Calculated properties

When Pd7AlGe2 [I4/mmm] is calculated with r2SCAN+D3(BJ)-ATM, the formation enthalpy is -0.56 eV/atom.

We ran r2SCAN meta-GGA on Co2Pt2Ni5 [C2/m] and found that its formation enthalpy is -0.07 eV/atom.

We ran r2SCAN+rVV10 on ScZrFeSiGe [Cm] and found that its formation enthalpy is -0.71 eV/atom.

When Zr3Al2 [P4_2/mnm] is calculated with DFT-LDA (remark: doubtful: it includes the strain energy of another functional's geometry), the formation enthalpy is -0.40 eV/atom. As measured, Zr3Al2 (P42/mnm) has a formation enthalpy of -245 kJ/mol (tetragonal Al2Zr3 type (tP20), 298 K, solution calorimetry in liquid Al).